DFT results

formula & space group & functional & remark & E$_{f}$ [eV atom⁻¹] & experiment \\
\hline
In$_{3}$Al$_{2}$BN$_{6}$ & Cm & DFT (PBEsol) & doubtful: it includes the strain energy of another functional's geometry & -0.43 & - \\
SrZrO$_{3}$ & P4mm & SevenNet-l3i5 (machine-learned potential) & - & -3.20 & SrZrO3 (Pnma): formation enthalpy -1767.3 kJ/mol (298 K) \\
Pt2Ni2GeSi & P-6m2 & DFT (PBE) & - & -0.35 & - \\
ordered Si$_{2}$Ge$_{0.5}$Sn$_{0.5}$C & Cm & DFT (r2SCAN) & doubtful: it includes the strain energy of another functional's geometry & 0.50 & - \\
Ge6SSe2Te3 & C2/m & DFT-LDA & doubtful: it includes the strain energy of another functional's geometry & -0.13 & - \\
ordered In$_{0.5}$Ga$_{0.5}$Te & P4/mmm & DFT (PBE) & - & -0.24 & - \\
HfW$_{2}$GeO$_{8}$ & P4/mmm & DFT (r2SCAN) & doubtful: it includes the strain energy of another functional's geometry & -2.12 & - \\
gamma-Ge$_{3}$N$_{4}$ & - & SevenNet-l3i5 (machine-learned potential) & - & 0.02 & Ge3N4 (phase not stated): formation enthalpy -15.1 kcal/mol (298 K) \\
Co$_{3}$Au$_{3}$Sn$_{2}$ & R-3m & r2SCAN+rVV10 & doubtful: it includes the strain energy of another functional's geometry & 0.17 & - \\
SnSi$_{2}$O$_{6}$ & C222 & DFT-LDA & doubtful & -2.51 & - \\
ordered Mg$_{0.875}$Zn$_{0.125}$Se & Cmmm & DFT (r2SCAN) & - & -1.34 & - \\
Ti$_{3}$Mo$_{3}$SiGe$_{2}$ & P-62m & revPBE & - & -0.50 & - \\
NaCuO & I4/mmm & DFT (PBEsol) & - & -0.98 & - \\
Cd3P2 & P-3m1 & PBEsol+D3(BJ) & doubtful: it includes the strain energy of another functional's geometry & 0.09 & Cd3P2 (P42/nmc): formation enthalpy -120 kJ/mol (298 K, thermochemical tables) \\
AuGaTe$_{2}$ & C2/m & vdW-DF-cx & doubtful: it includes the strain energy of another functional's geometry & -0.12 & - \\
Ge2Sc2Se5 & P-3m1 & DFT-LDA & - & -1.03 & - \\